Experiment gives Ti2Se (Pnnm) a volume of 16.46 Å³/atom (diffraction). With DFT (r2SCAN), we obtain for Ti2Se (Pnma) a volume per atom of 16.2 Å³ per atom.
With DFT (r2SCAN), we obtain for Cs$_2$KAuGe$_4$ (Pmmn, No. 59) a volume per atom of 35.1 Å³ per atom.
Calculations on NaMg$_4$P$_3$ (P4/mmm, No. 123) with r2SCAN+rVV10 yield a volume per atom of 22.4 Å³ per atom.
With DFT (r2SCAN), we obtain for Rb$_2$ZrTe$_3$O$_{12}$ (R$\bar{3}$m, No. 166) a volume per atom of 15.2 Å³ per atom.
Calculations on CaPtZn (Pnma, No. 62) with r2SCAN+rVV10 yield a volume per atom of 19.4 Å³ per atom.
In experiments on C4H4N8 (P21/c), the volume is 10.52 Å³/atom (293 K, diffraction). Calculations on C4H4N8 (P21/c) with DFT (r2SCAN) yield a volume per atom of 10.5 Å³ per atom.
Calculations on GaTi$_3$N$_2$ (P6$_3$/mmc, No. 194) with DFT-PBEsol yield a volume per atom of 11.6 Å³ per atom.
Calculations on BaBiO(BO$_3$) (Pna2$_1$, No. 33) with DFT (r2SCAN) yield a volume per atom of 15.0 Å³ per atom.
Calculations on Sb$_2$Te$_2$S (R$\bar{3}$m, No. 166) with optB86b-vdW yield a volume per atom of 29.7 Å³ per atom.
With hybrid DFT (HSE06), we obtain for TiSnO$_4$ (P$\bar{4}$2$_1$m, No. 113) (no spin) a volume per atom of 11.2 Å³ per atom.
With r2SCAN+rVV10, we obtain for HgCdS$_2$ (P3m1, No. 156) a volume per atom of 25.3 Å³ per atom.
With r2SCAN+rVV10, we obtain for Ag$_3$Au$_2$ (C2/m, No. 12) a volume per atom of 17.0 Å³ per atom.